| Compound | Space group | Case | Theory | Remark | CBM effective mass [mₑ] | measured |
|---|---|---|---|---|---|---|
| antifluorite dipotassium telluride | - | - | PBE | - | 0.29 | - |
| ZrSiC2 | R3m | - | PBEsol | - | 0.47 | - |
| AlGa2N3 | P3m1 | +3% (0001) biaxial strain | PBEsol | - | 0.18 | - |
| 2H-SiC | P63mc | +1.5% shear strain between [0001] and [11-20] | GFN1-xTB (tight binding) | - | 0.55 | unstrained SiC (α, P63mc): electron mass 0.6 m_e (averaged effective mass) |
| loellingite iron diarsenide | - | - | rSCAN | - | 1.58 | - |
| calcium carbodiimide | R-3m | +1.6% (0001) biaxial strain | PBEsol | - | 0.61 | - |
| magnesium metagermanate | R-3c | - | PBE+D3(BJ) | - | 0.32 | - |
| sodium indate | R-3m | ε_[0001] = -1.5%, uniaxial | PBEsol | - | 0.27 | - |
| rock-salt NaBr | Fm-3m | - | SCAN | - | 0.33 | - |
| B1 calcium monosulfide | - | ε_[001] = +1.2%, uniaxial | PBE | doubtful | 0.42 | - |
| AlAsInP | Pmm2 | -1.5% equibiaxial strain in (001), other strain components zero | PBEsol+D3(BJ) | - | 0.30 | - |
| zinc-blende gallium monophosphide | F-43m | -0.75% (001) biaxial strain | PBE | - | 0.32 | GaP (F-43m): electron mass 0.25 m_e (n-type, cyclotron mass, B along [100], pulsed-field cyclotron resonance) |
| GaAlO3 | R3m | -0.5% biaxial strain in the (0001) plane | r²SCAN+D3(BJ) | - | 0.34 | - |
| rock-salt rubidium iodide | Fm-3m | - | LDA | - | 0.30 | electron mass 0.72 m_e (polaron mass, low temperature, cyclotron resonance) |
| ordered CdS0.5Se0.5 | P-4m2 | - | RPBE | - | 0.11 | - |
| cubic barium dichloride | Fm-3m | - | SCAN | - | 0.95 | - |
| zinc-blende aluminium nitride | - | - | PBEsol | - | 0.37 | - |
| AlInN3Sc | P3m1 | - | r²SCAN | - | 0.57 | - |
| silver gallium disulfide | I-42d | lattice fixed to that of AgGaSe2 | GLLB-SC | - | 0.16 | - |
| AlBaGeH | P3m1 | +2% (0001) biaxial strain | PBEsol | - | 0.25 | - |
| hexagonal zinc monosulfide | - | -3% equibiaxial strain in (11-20), other strain components zero | r²SCAN | - | 0.21 | unstrained ZnS (P63mc): electron mass 0.28 m_e (experimental value quoted from Madelung's 1992 compilation) |
| rock-salt CsBr | Fm-3m | - | PBE | - | 0.39 | - |
| silver hexachloroplatinate(IV) | Fm-3m | - | WC | - | 0.47 | - |
| K4Mg4PSb3 | I4mm | - | rev-vdW-DF2 | - | 0.15 | - |
| layered lithium cobalt dioxide | R-3m | - | PBEsol+U | - | 1.57 | - |
| ordered Ga0.5Al0.5N | P4/nmm | lattice fixed to that of ScAlN2 | PBEsol | - | 0.29 | - |
| beta-cristobalite silicon(IV) oxide | I-42d | +2% (001) biaxial strain | PBEsol | - | 0.56 | SiO2 (amorphous): electron mass 0.5 m_e (film, tunnelling effective mass, thermally grown thin oxide, Fowler-Nordheim tunnelling) |
| α-aluminium trifluoride | - | lattice fixed to that of GaF3 | PBEsol | - | 0.54 | - |
| Mg2N2Sr | P-3m1 | +0.8% (0001) biaxial strain | r²SCAN | - | 0.22 | - |
| ordered Sc0.5In0.5N | P-4m2 | -1% (001) biaxial strain | optB88-vdW | - | 0.28 | - |
| Al3As2P | P3m1 | -1% (10-10) biaxial strain | WC | - | 0.31 | - |
| KTaO3 | Pm-3m | -3.6% biaxial strain in the (001) plane | PBE | - | 0.39 | unstrained KTaO3 (perovskite, Pm-3m): electron mass 0.8 m_e (density-of-states, Seebeck coefficient) |